- AlN (space group No. 225): HSEsol calculated lowest direct bandgap 7.338 eV; vs measured: AlN (F-43m): smallest direct gap 5.93 eV (film, spectroscopic ellipsometry)
- AuCu2 (space group No. 227): EAM (force field) (remark: without LO-TO splitting) highest phonon wavenumber at q = 0 (without LO–TO splitting) 371 1/cm